Simulation summary

crystal & symmetry & system & method & result & lab value \\
\hline
CsCaAlF6 & F-43m & - & PBE & magnetic moment 0.00 μ_B/atom & - \\
Mn(HCO3)2 & C2/c & - & r2SCAN+U+rVV10 & theoretical density 2.99 g cm⁻³ & - \\
Ta6SnSi2 & I4/mcm & - & r2SCAN & theoretical electronic band gap 0.00 eV & - \\
CaAl2S4 & I-4 & - & r2SCAN+rVV10 & theoretical electronic band gap 4.48 eV & CaAl2S4 (Fddd): band gap 4.63 eV (single crystal, 300 K, optical energy gap) \\
La3InB & Pm-3m & (110) surface & r2SCAN & surface energy γ 0.79 J m-2 & - \\
Ti3Pd3AlSi2 & P-62m & - & r2SCAN & theoretical density 6.70 g cm⁻³; energy relative to the most stable decomposition products 43 meV per atom; energy of cohesion 5.16 eV per atom; total DOS at the Fermi energy 0.56 per eV per atom & - \\
Mn4NBr5 & P-1 & - & r2SCAN+U+rVV10 & mean atomic volume 22.1 A^3/atom & - \\
CuMnF4 & P21/c & - & HSE06 & maximum atomic magnetic moment μ_max 4.24 μB; μ0M 0.62 T; energetic preference for ferromagnetism over the lowest-lying alternative ordering 0.0 meV per magnetic atom & - \\